| formula | symmetry | system | functional | theoretical electronic band gap [eV] | measured |
|---|---|---|---|---|---|
| InAl4PAs4 | R3m | +0.75% uniaxial strain along [0001] | mBJ | 1.5 | - |
| Ni5Nb | F-43m | at 2 GPa | OFR2 | 0.0 | - |
| SnLa2SrO6 | R-3 | -4.5% [11-20] uniaxial strain, lateral dimensions fixed | DD-RSH-CAM | 6.9 | - |
| MgCdSSe | R3m | - | hybrid DFT (HSE06) | 2.3 | - |
| GaCuRhTi | F-43m | - | hybrid DFT (HSE06) | 0.0 | - |
| 3R-TaS2 | - | (0001)-plane biaxial strain: +1% | HSEsol | 0.0 | - |
| ZrAlSiN | P63mc | at the lattice parameters of AlTiSiN | DFT-PBEsol | 0.0 | - |
| Ni2NbSi2 | I4/mmm | at the lattice parameters of ZrNi2Si2 | HSEsol | 0.0 | - |
| ZnCuIrSr | R3m | uniaxial strain ε = -1.5% along [1-100] | DFT-PBEsol | 0.0 | - |
| Ca2AgCd | Fm-3m | on the lattice of Ca2AgIn | HSE12s | 0.0 | - |
| Sc2Li2Se3Te | C2 | - | DD-PBE0 | 3.2 | - |
| Cu4PdSr | P-6m2 | - | MS-PBEl | 0.0 | - |
| 3R-AlAgO2 | - | (10-10)-plane biaxial strain: +0.8% | hybrid DFT (HSE06) | 2.7 | unstrained AlAgO2 (R-3m): optical gap 3.6 eV (powder, diffuse reflectance) |
| Sr2PdH4 | I4/mmm | on the lattice of Ba2PdH4 | hybrid DFT (HSE06) | 1.2 | - |
| Ga3CuNi2 | P-3m1 | - | DFT-PBEsol | 0.0 | - |
| ZnPSe2S | P-1 | - | r2SCAN+D3(BJ) | 1.9 | - |
| Zn4HgS5 | I-4 | - | DD-r2SCANH+SOC | 2.9 | - |
| SnMoO4 | P213 | (001)-plane biaxial strain: +1.5% | DD-RSH-CAM | 4.9 | - |
| In2PSb | Pmc21 | - | DFT (r2SCAN) | 0.2 | - |
| BeGaAlTe4 | I-4 | +0.8% biaxial strain in the (001) plane | WC | 1.1 | - |
| Ga2TeS | P-3m1 | +4.5% shear, axes [1-100] and [0001] | evGW0@r2SCAN | 1.8 | - |
| PtPdFe2 | I-4m2 | - | PBEsol+DMFT | 0.0 | - |
| ZrKCs2OH5 | I4mm | - | hybrid DFT (HSE06) | 3.1 | - |
| Ga2PtRh3 | P2/m | (001)-plane biaxial strain: +2% | TPSS | 0.0 | - |